First-principles data

Crystal  Symmetry  Case  Theory  Result  experimental value
Li2GeO3  C2/m  -  r2SCAN meta-GGA  volumetric mass density 4.45 g/cm^3; cohesive energy 4.73 eV atom⁻¹  Li2GeO3 (Cmc21): density = 3.53 g/cm³ (294 K)
Ba2CuO2(OH)2  P2_1/m, no. 11  -  r2SCAN meta-GGA  total magnetic moment per atom 0.0 μB per atom  -
Pd3Au4Sn  P4mm, no. 99  -  r2SCAN meta-GGA  bulk modulus B0 152 GPa  -
TlCuF6  P-1  -  r2SCAN meta-GGA  volumetric mass density 6.24 g/cm^3; cohesive energy 3.12 eV atom⁻¹  -
NaLa3CdO6  R-3c, no. 167  compare: mixture  RPBE  GGA-RPBE atomic volume 15.94 Å³ per atom; RPBE formation energy -2.489 eV atom⁻¹  -
KAu3Zn2  P6/mmm, no. 191  -  r2SCAN meta-GGA  E_f -0.3 eV atom⁻¹  -
LiPbOCl  C2/m  -  HSE06 hybrid DFT  total magnetic moment per atom 0.0 μB per atom  -
Ag(BF4)F  C2/c  -  r2SCAN meta-GGA  mean atomic volume 14 Å³ per atom  Ag(BF4)F (P4/n): volume = 12.86 Å³/atom (diffraction)